Q: What does DFT (PBE) give for Bi2Pb2Te5 in Cm?
A: The calculated smallest direct gap is 0.233 eV.

Q: What does HSE06@PBE give for Si2GeN4 in P21/m (under uniaxial strain of +2% in the [010] direction, other dimensions fixed)?
A: The calculated smallest direct gap is 5.194 eV.

Experimentally, unstrained CdGa2O4 (Fd-3m) has a band gap of 3.5 eV (powder, diffuse reflectance).
Q: What does RPBE give for spinel CdGa2O4 in Fd-3m (+1% biaxial strain in the (001) plane, other dimensions held)?
A: The calculated smallest direct gap is 1.901 eV.

Q: What does HSE06@PBE give for sinoite (Si2N2O) ((001)-plane biaxial strain: +1.2%)?
A: The calculated smallest direct gap is 6.337 eV.

Experiment gives Ga0.75Al0.25N (alloy, P63mc) a band gap of 3.95 eV (film, 106 nm, 300 K, spectroscopic ellipsometry).
Task: estimate the GW (G0W0@PBE) result for ordered Ga0.75Al0.25N in P3m1 (under uniaxial strain of +2% in the [0001] direction, other dimensions fixed).
Answer: calculated smallest direct gap 3.092 eV

Task: estimate the HSE06@PBE result for W2TeO9 in Cmmm.
Answer: calculated smallest direct gap 3.072 eV

Task: estimate the HSE06@PBE result for Na3AsS4 in I-43m.
Answer: calculated smallest direct gap 2.695 eV

Q: What does GW (G0W0@PBE) give for Al2InP3 in I-4m2?
A: The calculated smallest direct gap is 2.506 eV.

As measured, In2Zn3O6 (lamellar, wurtzite-type ZnO slabs interspersed with InO3 lamella, R-3m) has a band gap of 2.6 eV.
Task: estimate the DFT (PBE) result for In2Zn3O6 in R3m.
Answer: calculated smallest direct gap 0.768 eV

Q: What does HSE06 hybrid DFT give for ordered Hf0.5Ti0.5S2 in P-4m2 (pressurized to 16 GPa)?
A: The calculated smallest direct gap is 1.122 eV.

Task: estimate the HSEsol result for rhombohedral Al4C3.
Answer: calculated smallest direct gap 2.888 eV

Q: What does HSE06@PBE give for a 2D slab of ZrNI?
A: The calculated smallest direct gap is 3.032 eV.

Task: estimate the AM05 result for Pb5Se3Te2 in C2/m (-1% biaxial strain in the (001) plane).
Answer: calculated smallest direct gap 0.465 eV

Experimentally, InTe (I4/mcm) has a band gap of 0.22 eV (polycrystal, optical absorption).
Task: estimate the GW (G0W0@PBE) result for InTe in P-6m2.
Answer: calculated smallest direct gap 0.700 eV

Q: What does DFT-LDA give for MoSeTe in P-6m2?
A: The calculated smallest direct gap is 0.722 eV.

When unstrained In0.5Ga0.5P (alloy, F-43m) is measured, the band gap is 1.85 eV (direct).
Task: estimate the HSE06@PBE result for ordered In0.5Ga0.5P in P3m1 ((0001)-plane biaxial strain: +1.6%).
Answer: calculated smallest direct gap 1.225 eV

Q: What does PBE+D3(BJ) give for ordered InSe0.75S0.25 in P3m1?
A: The calculated smallest direct gap is 0.392 eV.

In the lab, Sr2GaNbO6 (I4/m) shows a band gap of 3.8 eV (powder, diffuse reflectance).
Task: estimate the DFT (PBEsol) result for Sr2GaNbO6 in Fm-3m.
Answer: calculated smallest direct gap 3.366 eV

Task: estimate the HSE06@PBE result for GeHf2N4 in Pm.
Answer: calculated smallest direct gap 2.475 eV

As measured, TiBaO3 (Pm-3m) has a band gap of 3.41 eV (thermal gap from high-temperature equilibrium conductivity (above 600 C), conductivity minimum vs PO2).
Task: estimate the r2SCAN meta-GGA result for cubic perovskite TiBaO3.
Answer: calculated smallest direct gap 2.281 eV

Q: What does PBE0 give for Ga3As2Sb in P3m1?
A: The calculated smallest direct gap is 0.973 eV.

Task: estimate the SCAN result for Ge3TiO8 in P2/m.
Answer: calculated smallest direct gap 1.804 eV

Task: estimate the PBEsol+SOC result for a 2D slab of ReVS2Se2.
Answer: calculated smallest direct gap 1.077 eV

Q: What does DFT (PBE) give for In2Sc5N7 in I4/mmm (under uniaxial strain of +1.5% in the [001] direction, other dimensions fixed)?
A: The calculated smallest direct gap is 0.279 eV.

Experiment gives unstrained CsBr (CsCl type, Pm-3m) a band gap of 7.3 eV (mostly low-temperature values).
Task: estimate the B3LYP result for CsBr in Pm-3m (cell parameters taken from TlBr).
Answer: calculated smallest direct gap 5.950 eV

Experiment gives unstrained TaInSr2O6 (P21/c) a band gap of 3.84 eV (powder, diffuse reflectance).
Task: estimate the HSE06 hybrid DFT result for TaInSr2O6 in P4/mmm (cell parameters taken from Sr2InVO6).
Answer: calculated smallest direct gap 3.659 eV

Q: What does r2SCAN+SOC give for SnSi2Ge3 in Imm2 (+1% uniaxial deformation along [001])?
A: The calculated smallest direct gap is 0.819 eV.

Q: What does r2SCAN0 give for ordered Cd0.25Zn0.75S0.5Se0.5 in P3m1 (+1.2% uniaxial deformation along [1-100])?
A: The calculated smallest direct gap is 2.733 eV.

Task: estimate the mBJ result for Zn2As2O7 in C2/m.
Answer: calculated smallest direct gap 4.161 eV

Q: What does HSE06 hybrid DFT give for ordered YTa0.5Nb0.5O4 in C2 (+0.75% uniaxial deformation along [001])?
A: The calculated smallest direct gap is 5.494 eV.

Task: estimate the HSE06@PBE result for monoclinic WZnSr2O6 (+1.5% uniaxial deformation along [010]).
Answer: calculated smallest direct gap 5.136 eV

Q: What does GLLB-SC give for ordered Cd0.75Zn0.25Te in Cm ((001)-plane biaxial strain: -3%)?
A: The calculated smallest direct gap is 1.332 eV.